As measured, unstrained ZnTe (F-43m) has a band gap of 2.39 eV (2 K).
Q: What does DSH give for ZnTe (+1.5% (111) biaxial strain)?
A: The calculated energy band gap is 2.24 eV.

Q: What does hybrid DFT (HSE06) give for Rh4Pt (space group I4/m, No. 87) (at the lattice parameters of Rh4Ni)?
A: The calculated energy band gap is 0.00 eV.